DFT results

Q: What does r2SCAN+D3(BJ) give for Sn3PtS4Se2Te2 (P1)?
A: The volume is 25 Å³ per atom.

Task: estimate the r2SCAN0 result for monoclinic BiSbGeO5 (Cm, monoclinic) (uniaxially strained by +1.6% along [001]).
Answer: volume 15 Å³ per atom

Task: estimate the vdW-DF result for monoclinic MgSbO2F (P2_1/m, monoclinic) (uniaxially strained by -2% along [001]).
Answer: volume 15 Å³ per atom

Task: estimate the PBEsol result for CsAgI2 (P4/nmm).
Answer: volume 41 Å³ per atom

Q: What does MACE-MPA-0 (machine-learned potential) give for orthorhombic RhGeO4 (Cmmm, orthorhombic) (uniaxially strained by +1% along [010])?
A: The volume is 10 Å³ per atom.

Q: What does LDA give for hexagonal Ti6Zn2C (P-62m, hexagonal)?
A: The volume is 14 Å³ per atom.

Q: What does r2SCAN give for Cd2GeS4 (I-42m)?
A: The volume is 25 Å³ per atom.

Task: estimate the PBEsol result for tetragonal GdScCu2O2Te2 (P4mm, tetragonal).
Answer: volume 17 Å³ per atom

Q: What does r2SCAN give for Nb2Ru (P4/mmm)?
A: The volume is 17 Å³ per atom.

Task: estimate the PET-MAD-S 1.6+D3(BJ) (machine-learned potential) result for trigonal W3MoS3Se5 (P3m1, trigonal) (pressurized to 1.5 GPa).
Answer: volume 19 Å³ per atom

Task: estimate the r2SCAN result for tetragonal MoRuHg (I4mm, tetragonal).
Answer: volume 17 Å³ per atom

Task: estimate the PBEsol result for tetragonal HfZrV2Ge2 (I4mm, tetragonal).
Answer: volume 16 Å³ per atom

Task: estimate the r2SCAN result for orthorhombic TiNb2 (Cmcm, orthorhombic).
Answer: volume 18 Å³ per atom

Task: estimate the HSE06 result for Ti3TaC (Pm-3m).
Answer: volume 15 Å³ per atom

Q: What does PBEsol give for rhombohedral Ba2AgCu (R3m, rhombohedral)?
A: The volume is 37 Å³ per atom.

Task: estimate the HSE06 result for Au2CuSn (R3m) (-1% biaxial strain in the (10-10) plane).
Answer: volume 19 Å³ per atom

Q: What does BEEF-vdW give for hexagonal W2N (P6_3/mmc, hexagonal)?
A: The volume is 12 Å³ per atom.

Task: estimate the PBEsol result for orthorhombic ScAgHfS4 (Imma, orthorhombic).
Answer: volume 21 Å³ per atom

Q: What does MS-B86bl give for zinc-blende GaN?
A: The volume is 12 Å³ per atom.
Measurements on GaN (P63mc) find a volume of 11.52 Å³/atom (diffraction).

Q: What does N12 give for tetragonal Sc4Bi3SbSe4 (I4mm, tetragonal)?
A: The volume is 24 Å³ per atom.

Task: estimate the r2SCAN result for cubic Li2BeSi (F-43m, cubic).
Answer: volume 12 Å³ per atom

Q: What does PBEsol give for rhombohedral Rb4CdP2 (R-3m, rhombohedral)?
A: The volume is 39 Å³ per atom.

Q: What does PET-OMAD-S (machine-learned potential) give for NaLiTa2S4 (P-3m1) (-0.5% biaxial strain in the (0001) plane)?
A: The volume is 16 Å³ per atom.

Task: estimate the MACE-MPA-0 (machine-learned potential) result for ThCr2Si2-type LaCo2P2 (I4/mmm, tetragonal) (pressurized to 4 GPa).
Answer: volume 15 Å³ per atom